DFT results

HSEsol gives CuTiO3 [P-1] a calculated widest gap near the Fermi level of 3.357 eV, a calculated gap between filled and empty levels of 3.357 eV and a largest spin moment on one atom of 0.750 μB.
Measurements on SnGe7 (alloy, Fd-3m) find a band gap of 0.49 eV (film, 4 K, photoluminescence peak). DFT-HSE06 gives Ga substituting for Sn in SnGe7 [P-4m2] (1 in 4) a calculated widest gap near the Fermi level of 0.278 eV and a calculated gap between filled and empty levels of 0.000 eV.
DFT-HSE06 gives a Te-on-Sb substitution (site 2 of 3) in indium gallium antimonide (In4Ga3Sb7) [R3] (1 out of 14) a calculated widest gap near the Fermi level of 0.252 eV and a calculated gap between filled and empty levels of 0.000 eV.
r2SCAN0 gives a Sb-on-Bi substitution (next to 3 Cl and 3 Se) in Bi2SSeCl2 [P3m1] (1 out of 8) a calculated widest gap near the Fermi level of 2.836 eV and a calculated gap between filled and empty levels of 2.836 eV.
vdW-DF-C09 predicts that Ag2VPO6 [C2/m] has a calculated widest gap near the Fermi level of 1.456 eV and a calculated gap between filled and empty levels of 1.456 eV.
DFT-HSE06 predicts that Ga substituting for Si in Sr2SiO4 [Fddd] (1 in 6) has a calculated widest gap near the Fermi level of 4.862 eV, a calculated gap between filled and empty levels of 0.348 eV, a net spin moment of the cell of 1 μB and a largest spin moment on one atom of 0.227 μB.
HSE12 predicts that rubidium barium rhodium fluoride (RbBaRhF6) [F-43m] has a calculated widest gap near the Fermi level of 5.479 eV and a calculated gap between filled and empty levels of 5.479 eV.
As measured, InP (P63mc) has a band gap of 1.42 eV (nanostructure, 300 K, photoluminescence). optPBE-vdW gives wurtzite InP a calculated widest gap near the Fermi level of 0.373 eV and a calculated gap between filled and empty levels of 0.373 eV.
Experiment gives YNbO4 (monoclinic fergusonite, C2/c) a band gap of 4.55 eV (powder, UV-vis diffuse reflectance). B3LYP predicts that tetragonal YNbO4 [I41/a] has a calculated widest gap near the Fermi level of 5.864 eV and a calculated gap between filled and empty levels of 5.864 eV.
In experiments on undoped SrSnO3 (Pnma), the band gap is 3.9 eV (powder, 295 K, UV-Vis-NIR reflectance). optB88-vdW gives an Ir-on-Sr substitution in strontium tin oxide (SrSnO3) [Imma] (1 out of 8) (remark: doubtful) a calculated widest gap near the Fermi level of 0.463 eV.
In the lab, undoped SiC (6H, P63mc) shows a band gap of 2.86 eV (298 K, indirect). PBEsol+SOC predicts that Mg substituting for Si (site 3 of 3) in 6H-SiC [P63mc] (1 in 24) (remark: doubtful: the moment doesn't fit the electron count, so bands are partly filled on this k-mesh) has a calculated widest gap near the Fermi level of 1.163 eV and a calculated gap between filled and empty levels of 0.000 eV.
DFT-HSE06 gives a neutral S vacancy (site 3 of 8) in ordered Cd0.75Zn0.25S [Pm] (calculated in a cell of 32 atoms) a calculated widest gap near the Fermi level of 1.849 eV and a calculated gap between filled and empty levels of 1.849 eV.
Measurements on undoped In2Ge2O7 (C2/m) find a band gap of 4.43 eV. GW (G0W0@r2SCAN) predicts that Se substituting for Ge in thortveitite-type In2Ge2O7 [C2/m] (1 in 8) has a calculated widest gap near the Fermi level of 2.583 eV and a calculated gap between filled and empty levels of 2.583 eV.
When undoped SrRu2O6 (P-31m) is measured, the band gap is 0.4 eV (single crystal, 10 K, Ru L3 RIXS). DFT-r2SCAN gives an Os-on-Ru substitution in strontium ruthenium oxide (SrRu2O6) [P-31m] (1 out of 6) a calculated widest gap near the Fermi level of 0.602 eV.
DFT-r2SCAN predicts that Se substituting for S in HgIn4P4S [R3m] (1 in 4) has a calculated widest gap near the Fermi level of 0.744 eV and a calculated gap between filled and empty levels of 0.744 eV.
DFT-r2SCAN predicts that a neutral Ga-on-As antisite defect (site 2 of 2) in ordered GaAs0.375Sb0.625 [Amm2] (calculated in a cell of 32 atoms) has a calculated widest gap near the Fermi level of 0.251 eV and a calculated gap between filled and empty levels of 0.000 eV.
M05-2X predicts that tin selenide (Sn2Se3) [Cc] has a calculated widest gap near the Fermi level of 3.601 eV and a calculated gap between filled and empty levels of 3.601 eV.
DFT-PBEsol gives a La-on-Ra substitution in rock-salt RaO (1 out of 16) (remark: doubtful: the moment doesn't fit the electron count, so bands are partly filled on this k-mesh) a calculated widest gap near the Fermi level of 1.614 eV and a calculated gap between filled and empty levels of 0.000 eV.
DFT-HSE06 predicts that an I-on-Te substitution (next to 2 In, 1 La and 3 Sr) in strontium lanthanum indium telluride (Sr2LaInTe4) [P2/m] (1 out of 16) has a calculated widest gap near the Fermi level of 0.587 eV and a calculated gap between filled and empty levels of 0.000 eV.
mBJ predicts that a neutral Al vacancy (site 2 of 7) in ordered Ga0.125Al0.875Sb [P1] (calculated in a cell of 48 atoms) has a calculated widest gap near the Fermi level of 1.277 eV and a calculated gap between filled and empty levels of 0.000 eV.
DFT-HSE06 predicts that Lu substituting for La in orthorhombic LaYO3 [Pnma] (12.5% Lu) has a calculated widest gap near the Fermi level of 6.292 eV and a calculated gap between filled and empty levels of 6.292 eV.
HSEsol+SOC gives a neutral Zr vacancy in zirconium niobium oxide (ZrNbO4) [C2/m] (calculated in a cell of 36 atoms) a calculated widest gap near the Fermi level of 3.149 eV and a calculated gap between filled and empty levels of 1.518 eV.
DFT-HSE06 predicts that a neutral As vacancy (site 4 of 4) in In4Al3As4Sb3 [Imm2] (calculated in a cell of 28 atoms) has a calculated widest gap near the Fermi level of 0.214 eV and a calculated gap between filled and empty levels of 0.000 eV.
DFT-HSE06 predicts that a Ge-on-Sn substitution in ordered Sn0.5Si0.5O2 [Cmmm] (1 out of 4) has a calculated widest gap near the Fermi level of 4.474 eV and a calculated gap between filled and empty levels of 4.474 eV.